Task: estimate the r²SCAN result for Zr5VSb3 in P63/mcm.
Answer: largest site-resolved magnetic moment 2.04 μ_B, μ_0M_s 0.00 T, absolute spin polarisation at the Fermi level 0.0 % and energy of the lowest non-ferromagnetic order relative to the ferromagnetic state -107 meV per magnetic atom

Q: What does r2SCAN+U+rVV10 give for tetragonal cobaltous iodide (CoI₂) in I-42d, tetragonal?
A: The largest site-resolved magnetic moment is 2.57 μ_B, the μ_0M_s is 0.00 T and the energy of the lowest non-ferromagnetic order relative to the ferromagnetic state is -33 meV per magnetic atom.

Task: estimate the r2SCAN+U result for monoclinic Cr₅O₄F₈ in Cm, monoclinic.
Answer: largest site-resolved magnetic moment 2.38 μ_B, μ_0M_s 0.89 T, absolute spin polarisation at the Fermi level 100 % and energy of the lowest non-ferromagnetic order relative to the ferromagnetic state 5 meV per magnetic atom

Task: estimate the r²SCAN result for orthorhombic ReFeSi in Cmcm, orthorhombic.
Answer: largest site-resolved magnetic moment 1.41 μ_B, μ_0M_s 0.00 T, absolute spin polarisation at the Fermi level 0.0 % and energy of the lowest non-ferromagnetic order relative to the ferromagnetic state -26 meV per magnetic atom

Task: estimate the r²SCAN result for orthorhombic ordered Fe₂Ga₀.₇₅Al₀.₂₅ in Immm, orthorhombic.
Answer: largest site-resolved magnetic moment 2.78 μ_B, μ_0M_s 1.55 T, absolute spin polarisation at the Fermi level 43 % and energy of the lowest non-ferromagnetic order relative to the ferromagnetic state 45.3 meV per magnetic atom

Task: estimate the HSE06 result for β-chromium(III) oxyhydroxide in Pmn2₁, orthorhombic.
Answer: largest site-resolved magnetic moment 2.43 μ_B, μ_0M_s 0.00 T and energy of the lowest non-ferromagnetic order relative to the ferromagnetic state -7 meV per magnetic atom

Task: estimate the PBE result for cubic ReCoBe₄ in F-43m, cubic.
Answer: largest site-resolved magnetic moment 0.88 μ_B, μ_0M_s 0.24 T, absolute spin polarisation at the Fermi level 7 % and energy of the lowest non-ferromagnetic order relative to the ferromagnetic state 29 meV per magnetic atom

Q: What does r2SCAN+U give for cubic Tl₂InCrF₆ in Fm-3m, cubic?
A: The largest site-resolved magnetic moment is 2.43 μ_B, the μ_0M_s is 0.00 T and the energy of the lowest non-ferromagnetic order relative to the ferromagnetic state is -2 meV per magnetic atom.

Task: estimate the r2SCAN+U result for tetragonal RbFe₂F₇ in P4/mbm, tetragonal.
Answer: largest site-resolved magnetic moment 4.04 μ_B, μ_0M_s 0.00 T and energy of the lowest non-ferromagnetic order relative to the ferromagnetic state -120 meV per magnetic atom

Q: What does HSE06 give for orthorhombic K₃CoO₂(O₂) in Pmma, orthorhombic?
A: The largest site-resolved magnetic moment is 2.32 μ_B and the μ_0M_s is 0.14 T.

Q: What does PBE give for tetragonal chromium(III) tantalate (CrTaO₄) in I4₁md, tetragonal?
A: The largest site-resolved magnetic moment is 2.34 μ_B, the μ_0M_s is 0.00 T and the energy of the lowest non-ferromagnetic order relative to the ferromagnetic state is -5 meV per magnetic atom.

Task: estimate the PBE result for CrZn in Pm-3m.
Answer: largest site-resolved magnetic moment 3.06 μ_B, μ_0M_s 0.00 T, absolute spin polarisation at the Fermi level 0.0 % and energy of the lowest non-ferromagnetic order relative to the ferromagnetic state -242 meV per magnetic atom

Task: estimate the r²SCAN result for tetragonal Lu₅IrTl₂ in I4/mcm, tetragonal (remark: the magnetic order is undecided).
Answer: largest site-resolved magnetic moment 0.09 μ_B, μ_0M_s 0.07 T, absolute spin polarisation at the Fermi level 5 % and energy of the lowest non-ferromagnetic order relative to the ferromagnetic state 2.2 meV per magnetic atom

Task: estimate the r²SCAN result for Rb3CrMn2P3 in Cmme.
Answer: largest site-resolved magnetic moment 3.89 μ_B, μ_0M_s 0.00 T, absolute spin polarisation at the Fermi level 0.0 % and energy of the lowest non-ferromagnetic order relative to the ferromagnetic state -321 meV per magnetic atom

Task: estimate the r²SCAN result for tetragonal EuPt₂Si₂ in P4/nmm, tetragonal.
Answer: largest site-resolved magnetic moment 6.70 μ_B, μ_0M_s 0.00 T, absolute spin polarisation at the Fermi level 0.0 % and energy of the lowest non-ferromagnetic order relative to the ferromagnetic state -9 meV per magnetic atom

Task: estimate the PBE result for trigonal Li₂EuTe₂ in P-3m1, trigonal.
Answer: largest site-resolved magnetic moment 6.89 μ_B, μ_0M_s 0.58 T and energy of the lowest non-ferromagnetic order relative to the ferromagnetic state 0.0 meV per magnetic atom

Task: estimate the r2SCAN+U result for monoclinic ordered W₀.₅Mo₀.₅F₃ in P2/c, monoclinic.
Answer: largest site-resolved magnetic moment 1.75 μ_B, μ_0M_s 0.00 T and energy of the lowest non-ferromagnetic order relative to the ferromagnetic state -12 meV per magnetic atom

Q: What does r²SCAN give for tetragonal La₅Mn₄Si₄H₆ in I4/mmm, tetragonal?
A: The largest site-resolved magnetic moment is 3.63 μ_B, the μ_0M_s is 0.00 T, the absolute spin polarisation at the Fermi level is 0.0 % and the energy of the lowest non-ferromagnetic order relative to the ferromagnetic state is -262 meV per magnetic atom.

Task: estimate the r²SCAN result for Mn2Cr4Te7S in R3m.
Answer: largest site-resolved magnetic moment 4.22 μ_B, μ_0M_s 0.70 T, absolute spin polarisation at the Fermi level 100 % and energy of the lowest non-ferromagnetic order relative to the ferromagnetic state 11.8 meV per magnetic atom

Task: estimate the r2SCAN+rVV10 result for monoclinic PbMn₂V₂O₈(OH)₂ in C2/m, monoclinic.
Answer: largest site-resolved magnetic moment 3.25 μ_B, μ_0M_s 0.00 T and energy of the lowest non-ferromagnetic order relative to the ferromagnetic state -9 meV per magnetic atom

Task: estimate the r²SCAN result for orthorhombic CdMnO₃ in Pnma, orthorhombic.
Answer: largest site-resolved magnetic moment 2.47 μ_B, μ_0M_s 0.00 T and energy of the lowest non-ferromagnetic order relative to the ferromagnetic state -18 meV per magnetic atom

Task: estimate the PBE result for GdCr2B6 in Immm.
Answer: largest site-resolved magnetic moment 6.84 μ_B, μ_0M_s 0.91 T, absolute spin polarisation at the Fermi level 0.0 % and energy of the lowest non-ferromagnetic order relative to the ferromagnetic state 8 meV per magnetic atom

Task: estimate the r2SCAN+U result for monoclinic Ba₃MoTc₂O₉ in C2/m, monoclinic.
Answer: largest site-resolved magnetic moment 1.49 μ_B and μ_0M_s 0.00 T

Q: What does PBE+U give for monoclinic Mn₄F₁₅ in C2, monoclinic (remark: the magnetic order is undecided)?
A: The largest site-resolved magnetic moment is 3.07 μ_B, the μ_0M_s is 0.55 T and the energy of the lowest non-ferromagnetic order relative to the ferromagnetic state is 0.0 meV per magnetic atom.

Q: What does PBE give for orthorhombic CsMnGeTe₄ in I222, orthorhombic?
A: The largest site-resolved magnetic moment is 3.57 μ_B, the μ_0M_s is 0.00 T and the energy of the lowest non-ferromagnetic order relative to the ferromagnetic state is -65 meV per magnetic atom.

Q: What does r2SCAN+U give for trigonal Ba₂NiTeO₆ in P-3m1, trigonal?
A: The largest site-resolved magnetic moment is 1.65 μ_B, the μ_0M_s is 0.15 T and the energy of the lowest non-ferromagnetic order relative to the ferromagnetic state is 0.0 meV per magnetic atom.

Task: estimate the r²SCAN result for triclinic Li₁₀Ge₅IrO₁₈ in P1, triclinic.
Answer: largest site-resolved magnetic moment 1.03 μ_B, μ_0M_s 0.00 T and energy of the lowest non-ferromagnetic order relative to the ferromagnetic state -55 meV per magnetic atom

Q: What does r²SCAN give for Fe5Co7Si8 in P-1?
A: The largest site-resolved magnetic moment is 2.94 μ_B, the μ_0M_s is 0.83 T, the absolute spin polarisation at the Fermi level is 98 % and the energy of the lowest non-ferromagnetic order relative to the ferromagnetic state is 70 meV per magnetic atom.

Task: estimate the r²SCAN result for LiVO2 in Fd-3m.
Answer: largest site-resolved magnetic moment 1.40 μ_B and μ_0M_s 0.00 T

Q: What does r2SCAN+U give for Li3Ni2SbO6 in C2/m?
A: The largest site-resolved magnetic moment is 1.69 μ_B, the μ_0M_s is 0.00 T and the energy of the lowest non-ferromagnetic order relative to the ferromagnetic state is -2 meV per magnetic atom.
In the lab, it shows an ordered moment of 1.62 μB (for Ni, low-temperature neutron powder diffraction).

Q: What does r²SCAN give for hexagonal close-packed nickel?
A: The largest site-resolved magnetic moment is 0.79 μ_B, the μ_0M_s is 0.80 T, the absolute spin polarisation at the Fermi level is 81 % and the energy of the lowest non-ferromagnetic order relative to the ferromagnetic state is 39 meV per magnetic atom.
As measured, Ni (fcc, Fm-3m) has an ordered moment of 0.6 μB (for Ni, 0 K, neutron diffraction) and a saturation magnetisation of 0.61 T (290 K).

Q: What does r²SCAN give for cubic CoCrTe in F-43m, cubic?
A: The largest site-resolved magnetic moment is 3.47 μ_B, the μ_0M_s is 0.67 T, the absolute spin polarisation at the Fermi level is 100 % and the energy of the lowest non-ferromagnetic order relative to the ferromagnetic state is 71 meV per magnetic atom.